Calculations on Ba2SrHfTi2O9 [Cmmm] (-2% biaxial strain in the (001) plane) with GGA-PBE yield a ΔE vs. the undeformed cell of 12.32 meV/atom and a direction-averaged in-plane stress σip (positive for tension) of -7.444 GPa.

With PW91, we obtain for the manganese niobium arsenide MnNbAs₂ [P-3m1, #164] (-2% biaxial strain in the (0001) plane) a magnetic moment per atom of 0.51 μB per atom.

In the lab, unstrained Cr3Ir (Pm-3n) shows a volume of 12.71 Å³/atom (diffraction). With PET-OMAD-S (machine-learned potential), we obtain for Cr3Ir [Pm-3n] (-1.6% uniaxial strain along [110]) a V/N of 12.0 Å^3/atom.

Calculations on ordered MoS₀.₂₅Se₁.₇₅ [Pm, #6] (+3% biaxial strain in the (001) plane, other dimensions held) with PBE+D3(BJ) yield an electron effective mass m* of 0.69 m₀.

With DFT-LDA, we obtain for SbAgSn₂Al₂ [P-6m2, #187] (at 6 GPa) (remark: doubtful) a D(E) averaged from about 0.2 eV below to about 0.2 eV above EF of 0.335 states/eV per atom.

With MS2, we obtain for ordered Ga₀.₅Al₁.₅O₃ [R3, #146] a hole conductivity effective mass (directional harmonic mean) of 1.798 m₀.

Calculations on zinc-blende Si₀.₅Sn₀.₅ with GGA-PBE yield an energy difference ΔE with respect to the R3m phase of -59.69 meV/atom.

When CuS2 (P21) is measured, the volume is 15.46 Å³/atom (293 K, diffraction). With PBE+D3(BJ), we obtain for CuS2 [Pnnm] a V/N of 15.9 Å^3/atom.

With HSE06 hybrid DFT, we obtain for a two-dimensional crystal of HfSnS₂Se₂ (+1.5% biaxial strain in its plane) (remark: doubtful: the gap is so narrow that the bands may be crossed or inverted) a calculated min. direct gap of 0.855 eV.

Calculations on the strontium magnesium nickel fluoride Sr₂Mg₂NiF₁₀ [C2/m, #12] with r2SCAN meta-GGA yield a maximum spin magnetic moment on a single atom of 1.760 Bohr magnetons.

Calculations on PtPd2NiSi4 [Pm] (+1.5% uniaxial strain along [010]) with MACE-MPA-0 (machine-learned potential) yield a V/N of 14.3 Å^3/atom.

Calculations on the gallium aluminum arsenide Ga₂AlAs₃ [Imm2, #44] (+1.6% biaxial strain in the (001) plane) with CHGNet 0.3.0 (machine-learned potential) (remark: without LO-TO splitting) yield a highest-frequency Γ mode without LO–TO splitting of 205 cm⁻¹.

With SevenNet-l3i5 (machine-learned potential), we obtain for PtPdSi2 [P21/m] (remark: without LO-TO splitting) a highest-frequency Γ mode without LO–TO splitting of 362 cm⁻¹.

Calculations on ordered Ge₀.₂₅Si₀.₇₅C [P3m1, #156] with GFN1-xTB (tight binding) yield a K0 of 194 GPa.

Calculations on the Ta-Zn compound TaZn₂ [Fd-3m, #227] with MACE-MPA-0 (machine-learned potential) yield a V/N of 14.8 Å^3/atom.

As measured, W0.75Mo0.25S2 (alloy, P63/mmc) has a band gap of 2.27 eV (1 layer, 300 K, scanning tunnelling spectroscopy). Calculations on ordered W₀.₇₅Mo₀.₂₅S₂ [P-6m2, #187] (+3.6% shear strain between [0001] and [11-20]) with rSCAN yield a calculated band gap of 0.87 eV.

Calculations on Na5Cl3Br2 [Immm] with PET-OMat-S (machine-learned potential) yield a VRH shear modulus G of 12.96 GPa, a Hill-averaged Young's modulus of 32.45 GPa, a ν (Hill average) of 0.252, a longitudinal wave velocity of the polycrystalline aggregate of 3.920 km/s, a shear sound speed (polycrystalline) of 2.257 km/s and a ΘD (elastic) of 255.6 K.

Calculations on the Ag-In compound AgIn [P-6m2, #187] (+0.75% uniaxial strain along [11-20]) with r2SCAN meta-GGA yield a V/N of 20.7 Å^3/atom.

With WC, we obtain for K₂SbNbO₆ [P4/mmm, #123] (-1.6% biaxial strain in the (001) plane) a calculated band gap of 0.55 eV.

Calculations on ordered Hf₀.₆Ti₀.₄N [I4/mmm, #139] with GGA-PBE yield a calculated band gap of 0.00 eV.

With r2SCAN meta-GGA, we obtain for Ca3GeS [Imma] (-3% uniaxial strain along [010]) an a of 7.302 Å, a b lattice parameter of 10.42 Å, a c lattice constant of 7.341 Å, a volumetric mass density of 2.675 g/cm3, a mean nearest-neighbour (NN) spacing of 2.756 Å and a min. Ca–1NN distance of 2.701 Å.

Calculations on ordered Na₀.₂₅Li₀.₇₅H [Pmmm, #47] (-0.75% biaxial strain in the (100) plane) with GGA-PBE yield an electron effective mass m* of 0.38 m₀.

Calculations on the vanadium silver oxide V₃AgO₆ [P2, #3] with r2SCAN meta-GGA yield a magnetic moment per atom of 0.40 μB per atom.

Measurements on TiO2 (P42/mnm) find a volume of 10.40 Å³/atom (diffraction). With GGA-PBE, we obtain for rutile TiO2 [P42/mnm] a V/N of 10.7 Å^3/atom.

With DFT-LDA, we obtain for Zr₃Si₅C₈ [P3m1, #156] (+1% uniaxial strain along [0001]) a hole conductivity effective mass (directional harmonic mean) of 0.341 m₀.

With rigid-ion Morse (force field), we obtain for the barium aluminum tin oxide BaAl₂SnO₆ [R32, #155] (at 7.5 GPa) a V/N of 10.6 Å^3/atom.

Calculations on the zinc lutetium oxide ZnLu₂O₄ [I4/mmm, #139] with SCAN yield a calculated min. direct gap of 3.194 eV.

Calculations on ordered Cd₀.₅Zn₀.₅Se [P3m1, #156] with PET-OMAD-S (machine-learned potential) yield a heat of formation of -0.59 eV per atom.

Calculations on α-GeTe [R3m, #160] (-2.4% biaxial strain in the (0001) plane, other dimensions held) with GGA-PBEsol yield a ΔE vs. the undeformed cell of 13.02 meV/atom and a direction-averaged in-plane stress σip (positive for tension) of -3.411 GPa.

With DFT-LDA, we obtain for the manganese tin nitride MnSnN₂ [P3m1, #156] a heat of formation of -0.21 eV per atom.

Calculations on the Ti-In compound TiIn [Pm-3m, #221] with GGA-PBEsol (remark: doubtful: it includes the strain energy of another functional's geometry) yield an energy relative to the CuPt-type phase of -18.33 meV/atom.

Calculations on ordered Mg₀.₂Zn₀.₈O [P3m1, #156] (-0.5% biaxial strain in the (0001) plane) with MACE-MPA-0 (machine-learned potential) yield a ΔE vs. the undeformed cell of 0.415 meV/atom and a direction-averaged in-plane stress σip (positive for tension) of -1.085 GPa.